Computed values

PBEsol run on CaZnSe2 (P3m1) (remark: without LO-TO splitting) finished: highest Γ-point phonon frequency = 235 cm-1
PET-MAD-S 1.6 (machine-learned potential) run on YScGaN3 (P3m1) (remark: without LO-TO splitting) finished: highest Γ-point phonon frequency = 663 cm-1
SevenNet-0 (machine-learned potential) run on ZrRuPtSi2 (I-4m2) (remark: without LO-TO splitting) finished: highest Γ-point phonon frequency = 495 cm-1
r2SCAN+D3(BJ) run on zinc-blende aluminum arsenide, +1.6% [001] uniaxial strain (remark: without LO-TO splitting) finished: highest Γ-point phonon frequency = 362 cm-1 [expt.: unstrained AlAs (zinc blende, F-43m): highest zone-centre phonon = 363 cm⁻¹ (Raman)]
revPBE run on zinc-blende ZnTe, biaxially strained by +1.6% in the (001) plane, cell otherwise fixed (remark: without LO-TO splitting) finished: highest Γ-point phonon frequency = 153 cm-1 [expt.: unstrained ZnTe (F-43m): highest zone-centre phonon = 176.8 cm⁻¹ (inelastic neutron scattering at room temperature)]
PET-OMAD-S (machine-learned potential) run on VZn3 (Pm-3m), at 2 GPa (remark: without LO-TO splitting) finished: highest Γ-point phonon frequency = 282 cm-1
PBEsol run on galena (lead sulfide), at 4 gigapascals (remark: without LO-TO splitting) finished: highest Γ-point phonon frequency = 110 cm-1 [expt.: PbS (Fm-3m) at ambient pressure: highest zone-centre phonon = 65.04 cm⁻¹ (300 K, zone-centre TO phonon)]
SevenNet-0 (machine-learned potential) run on Hf2Pd (I4/mmm), under biaxial strain of -1% in the (001) plane (remark: without LO-TO splitting) finished: highest Γ-point phonon frequency = 154 cm-1
PET-OMat-S (machine-learned potential) run on zinc silicon nitride (ZnSiN2) (P3m1) (remark: without LO-TO splitting) finished: highest Γ-point phonon frequency = 976 cm-1
PBE run on δ′-LiAl3 (Pm-3m) (remark: without LO-TO splitting) finished: highest Γ-point phonon frequency = 359 cm-1
PBEsol run on cubic BAs (F-43m), at 9 GPa (remark: without LO-TO splitting) finished: highest Γ-point phonon frequency = 734 cm-1 [expt.: BAs (zinc blende, F-43m) at ambient pressure: highest zone-centre phonon = 697.7 cm⁻¹ (single crystal, Raman spectroscopy)]
PBEsol run on CuAu-ordered GaAlAs2, under biaxial strain of +1.2% in the (110) plane (remark: without LO-TO splitting) finished: highest Γ-point phonon frequency = 363 cm-1
optB86b-vdW run on BeCdSSe (P3m1) (remark: without LO-TO splitting) finished: highest Γ-point phonon frequency = 506 cm-1
PET-OMat-S (machine-learned potential) run on Al2AsSb (P-4m2) (remark: without LO-TO splitting) finished: highest Γ-point phonon frequency = 349 cm-1
PET-OMAD-S (machine-learned potential) run on LiI (P63mc) (remark: without LO-TO splitting) finished: highest Γ-point phonon frequency = 297 cm-1 [expt.: LiI (Fm-3m): highest zone-centre phonon = 144 cm⁻¹ (film, far-infrared transmission)]
PBEsol run on TaTiMoP3 (P3m1) (remark: without LO-TO splitting) finished: highest Γ-point phonon frequency = 412 cm-1